DFT results

When Ba6Pb2O in P4/mnc is calculated with r2SCAN+rVV10, the E_f is -1.08 eV per atom.

When Rb5K4I9 in P4/m, No. 83 is calculated with r2SCAN+rVV10, the volumetric mass density is 3.06 g/cc and the cohesion energy is 2.80 eV per atom.

We ran DFT (PBE) on Ti6GaSn in P-6m2, No. 187 and found that its volumetric mass density is 5.72 g/cc, its decomposition energy (negative if stable) is 15 meV per atom, its cohesion energy is 4.98 eV per atom and its density of states at the Fermi level is 0.74 per eV per atom.

We ran r2SCAN meta-GGA on TiFe3N in P4/nmm, No. 129 and found that its E_f is -0.72 eV per atom.

When TmNi2Be3 in P6/mmm, No. 191 is calculated with DFT (PBE), the E_f is -0.37 eV per atom.

When manganese ferrite in R3m, No. 160 is calculated with r2SCAN+U, the net magnetization is 0.71 μB per atom. Measurements on MnFe2O4 (spinel, Fd-3m) find a saturation moment per atom of 0.714 μB (0 K).

When Na2CaSc2S5 in R3m is calculated with r2SCAN+rVV10, the first-step mass loss due to S release is 19.1 %.

We ran DFT (PBE) on Cs2PrSbSe in C2/m, No. 12 (remark: 4f moments left out) and found that its net magnetization is 0.00 μB per atom.

We ran r2SCAN meta-GGA on RbKCN2 in P-3m1, No. 164 and found that its E_f is -0.51 eV per atom.

When TlSbSe2 in P4/mmm, No. 123 is calculated with r2SCAN+rVV10, the cell volume per atom is 25.4 Å³/atom. As measured, TlSbSe2 (Cmmm) has a volume of 28.21 Å³/atom (diffraction).

When CaNi2Zn3 in P6/mmm, No. 191 is calculated with r2SCAN meta-GGA, the calculated band gap is 0.00 eV.

When La4BiO4Br in Cmmm, No. 65 is calculated with r2SCAN+rVV10, the cell volume per atom is 22.2 Å³/atom.

We ran r2SCAN meta-GGA on YNiSb2 in P4/nmm, No. 129 and found that its E_f is -0.75 eV per atom.

We ran r2SCAN meta-GGA on Mg2NCl in R3m and found that its volumetric mass density is 2.84 g/cc, its decomposition energy (negative if stable) is 71 meV per atom and its cohesion energy is 3.69 eV per atom.

We ran DFT (PBE) on NpPd2Al3 in P6/mmm, No. 191 and found that its net magnetization is 0.00 μB per atom.

We ran r2SCAN meta-GGA on monoclinic thallium indium disulfide and found that its volumetric mass density is 5.59 g/cc, its decomposition energy (negative if stable) is 8 meV per atom and its cohesion energy is 3.29 eV per atom.